Computed values

* Rb2MoH4Br2 in I4/mmm: LDA volume 20 Å³ per atom
* LaAlIn2O6 in R-3: optPBE-vdW volume 14 Å³ per atom
* KScSTe in R3m: LDA volume 25 Å³ per atom
* Mo3As2P in R32: r2SCAN volume 16 Å³ per atom
* TiNb3C2 in P3m1: LDA volume 13 Å³ per atom
* AgZnSbO4 in I-4: PBEsol+U volume 16 Å³ per atom
* magnesium aluminate in Cmcm, uniaxial [100] strain of +2.25%: r2SCAN volume 9 Å³ per atom; vs experiment: unstrained MgAl2O4 (Fd-3m): volume = 9.42 Å³/atom (diffraction)
* AgNi2VS4 in P-42m, uniaxial [110] strain of +1.2%: r2SCAN volume 21 Å³ per atom
* Zr2CrMn2Fe in C2/m: r2SCAN (remark: doubtful) volume 16 Å³ per atom
* LiMg2NS in P4/mmm: PBEsol volume 13 Å³ per atom
* NbNi2Si3 in P-4m2: r2SCAN volume 14 Å³ per atom
* InAlPAs in P3m1: PET-OMAD-S (machine-learned potential) volume 24 Å³ per atom